r²SCAN predicts that Sn$_{3}$ZnSc$_{5}$ (P6$_{3}$/mcm, #193) has a ΔE$_{f}$ of -0.69 eV/atom. r2SCAN+rVV10 gives niobium(IV) telluride (P6$_{3}$/mmc, #194) a Nb 4d orbital occupancy per atom of 4.3, a normalized first moment of the occupied Nb 4d projected density of states about E$_{F}$ of -2.33 eV, a Te 5s orbital occupancy per atom of 1.8, a normalized first moment of the occupied Te 5s projected density of states about E$_{F}$ of -11.10 eV, a Te 5p orbital occupancy per atom of 4.2 and a normalized first moment of the occupied Te 5p projected density of states about E$_{F}$ of -2.72 eV. r²SCAN predicts that Al$_{4}$GaPd$_{3}$Y$_{2}$ (P-4m2, #115) has an Y 4d orbital occupancy per atom of 2.0, a normalized first moment of the occupied Y 4d projected density of states about E$_{F}$ of -2.15 eV, a Pd 4d orbital occupancy per atom of 9.3, a normalized first moment of the occupied Pd 4d projected density of states about E$_{F}$ of -3.79 eV, a Ga 4s orbital occupancy per atom of 1.0 and a normalized first moment of the occupied Ga 4s projected density of states about E$_{F}$ of -7.11 eV. r2SCAN+rVV10 predicts that C$_{18}$H$_{16}$Ge (C2/c, #15) has a density-of-states mass of conduction electrons of 14 mₑ, an effective density of states in the conduction band at 300 K of 1.2e+21 cm^-3, an energy difference between the first and second conduction bands of 0.00 eV, a hole effective mass of 7.1 mₑ, a hole DOS effective mass of 10 mₑ and an effective density of states for holes at T = 300 K of 8.1e+20 cm^-3. HSE predicts that rhombohedral Bi₂FeAlO₆ (bismuth iron aluminum oxide) (R3, No. 146) has a calculated E$_{g}$^dir of 3.50 eV and a calculated band gap including spin-orbit coupling of 3.31 eV. r²SCAN predicts that Al$_{2}$Ti$_{2}$Mg (P4/mbm, #127) has a PDOS(E$_{F}$) of titanium 3d orbitals per eV per atom of Ti of 1.67 and a PDOS(E$_{F}$) of aluminum 3p orbitals per eV per atom of Al of 0.29. HSE gives Ge2SeS (P21/m) a calculated E$_{g}$^dir of 1.57 eV and a calculated band gap including spin-orbit coupling of 1.53 eV. In the lab, Ge2SeS (alloy, Pnma) shows a smallest direct gap of 1.38 eV (polarised absorption and photoreflectance) and a band gap of 1.28 eV (optical absorption). r2SCAN+rVV10 predicts that tricalcium diphosphide (C2/m, #12) has a single-crystal elastic constant C46 of -0.8 GPa.